Benchmark for LaRh2As2 (P4/nmm)

Lattice constant c
- calculated, PBE: 10.03 Å
- calculated, r2SCAN: 9.936 Å
- measured: 9.862 Å (tetragonal)
- measured: 9.879 Å (tetragonal CaBe2Ge2-type, powder XRD)
- measured: 9.88 Å (CaBe2Ge2-type tetragonal, 300 K, x-ray diffraction)